First-principles data

HSE06 gives cubic calcium fluoride (+3% biaxial strain in the (110) plane, other dimensions held) a calculated band gap of 8.95 eV. In experiments on unstrained CaF2 (Fm-3m), the band gap is 12.0 eV (approximate value).

sX-LDA gives Ag2CdSiSe2Te2 (space group Cm, #8) a calculated band gap of 0.88 eV.

HSE06 predicts that AuSb (space group P21/m) has a calculated band gap of 0.00 eV.

HSE06 predicts that AlSn (space group P-6m2, #187) (on the lattice of InSn) has a calculated band gap of 0.00 eV.

HSE06 gives Cs2HgSe2 (space group C2/m, #12) (+1.2% biaxial strain in the (001) plane) a calculated band gap of 2.55 eV. Experiment gives unstrained Cs2HgSe2 (Pbam) an optical gap of 2.9 eV (powder, diffuse reflectance onset).

HSE06+D3 predicts that gold trichloride (space group P2_1/c, #14) (at 2 GPa) has a calculated band gap of 2.41 eV.

HSE06 gives Sc2IrCu (space group Fm-3m, #225) a calculated band gap of 0.00 eV.

rVV10 gives LaCoGe (space group P4/nmm, #129) (-2.25% biaxial strain in the (001) plane, other dimensions held) a calculated band gap of 0.00 eV.

revM11 predicts that SrYAuS3 (space group P2_1/m, #11) has a calculated band gap of 5.56 eV.

PBEsol gives Ca2PtNiO6 (space group R-3, #148) a calculated band gap of 0.17 eV.

r²SCAN+rVV10 predicts that Mo2WN (space group P63/mmc) has a calculated band gap of 0.00 eV.

mBJ gives dolomite-type MgCdC2O6 (-4.5% uniaxial strain along [11-20], other dimensions held) a calculated band gap of 6.54 eV.

LDA gives C14H24N2NiO15P4 (space group C2/c) (+2% biaxial strain in the (001) plane) a calculated band gap of 1.74 eV.

HSE06 predicts that CoAg4Cu3 (space group Pm, #6) has a calculated band gap of 0.00 eV.

GW (G0W0 from r²SCAN) gives SrGe3Te4 (space group Pm) a calculated band gap of 0.89 eV.

HSE06 gives In4GeS3 (space group I4/mmm) (at 0.5 GPa) a calculated band gap of 0.00 eV.